First-principles data

Cu2CdSiS4 (I-42m, No. 121) | PET-MAD-S 1.6 (machine-learned potential) | V/N: 19.1 Å3/atom; vs experiment: Cu2CdSiS4 (Pmn21): volume = 19.24 Å³/atom (diffraction)